| Crystal | Symmetry | Case | Theory | Remark | Result | experimental value |
|---|---|---|---|---|---|---|
| Fe4Co3Pd | P4/mmm | P4/mmm ordering, 33% unlike pairs | DFT (LDA) | - | magnetization M 2.02 μB per atom | - |
| MnP-type PtSi | - | - | DFT-PBE | - | volume 15.4 Å3/atom | volume 14.95 Å³/atom (diffraction) |
| cubic spinel CdIn2O4 | - | - | HSEsol | - | calculated band gap 2.23 eV | - |
| Zn4S3O | Cm | (010)-plane biaxial strain: -2.4% | PET-OMAD-S (machine-learned potential) | - | E_strain 8.863 meV atom⁻¹; direction-averaged in-plane stress σip (positive for tension) -3.335 GPa | - |
| C5Si | P3m1 | (0001)-plane biaxial strain: -0.75% | Tersoff (force field) | doubtful: it relaxed to a cell whose proportions differ from the given one's by over 8% | volume 8.3 Å3/atom | - |
| ordered W0.5Mo0.5Co | Cmmm | - | SCAN | - | average DOS within approximately ±0.2 eV of the Fermi level 0.494 states/eV per atom; average vF 5.788 10⁵ m/s | - |
| Na2V2O5F2 | C2/c | - | PBE+U | - | magnetization M 0.00 μB per atom | - |
| SnGeSi2O8 | C2 | (001)-plane biaxial strain: +3% | HSE06@PBE | - | calculated band gap 5.14 eV | - |
| TiO2(B) | C2/m | - | SevenNet-0 (machine-learned potential) | - | volume 12.2 Å3/atom | TiO2 (P42/mnm): volume 10.41 Å³/atom (diffraction) |
| WO3 | Pm-3m | - | DFT (r2SCAN) | - | volume 13.8 Å3/atom | WO3 (P21/c): volume 13.24 Å³/atom (diffraction) |
| Ti2NbGe6 | C222 | (010)-plane biaxial strain: -1% | DFT-PBEsol | - | average DOS within approximately ±0.2 eV of the Fermi level 0.337 states/eV per atom | - |
| CaCl2 | - | two-dimensional structure | DFT (LDA) | - | conduction band minimum below the vacuum level 2.68 eV | - |
| ordered Hf0.25Zr0.75S2 | P-4m2 | - | LAK | doubtful: it includes the strain energy of another functional's geometry | heat of formation -1.57 eV/atom | - |
| Pb2ZrTiO6 | Pmm2 | - | MACE-MPA-0+D3(BJ) (machine-learned potential) | - | heat of formation -2.57 eV/atom | - |
| Ca2Hg3Ge | R-3m | - | PET-OMat-S (machine-learned potential) | - | Voigt–Reuss–Hill shear modulus 13.86 GPa; modulus of elasticity (Hill average) 37.98 GPa; elastic stiffness c11 73.36 GPa; elastic stiffness c12 44.93 GPa; elastic stiffness c13 35.18 GPa; elastic stiffness c33 64.73 GPa | - |
| AlB2N3 | C2/m | - | r2SCAN+rVV10 | - | shortest N nearest-neighbour distance 1.419 Å; maximum first-shell N–neighbour separation r_max 1.510 Å | - |